DFT results

We ran LAK on Sc3V3Bi2 (space group Amm2, orthorhombic) (under 0.5 GPa pressure) (remark: doubtful) and found that its DOS within ~0.2 eV of EF is 1.029 states/eV per atom.
We ran bond-order (force field) on zinc-blende cadmium(II) telluride (+0.5% strain applied along the [111] axis) (remark: without LO-TO splitting) and found that its highest optical phonon frequency at Γ is 184 1/cm. In the lab, unstrained CdTe (F-43m) shows a highest zone-centre phonon of 141 cm⁻¹ (Raman scattering).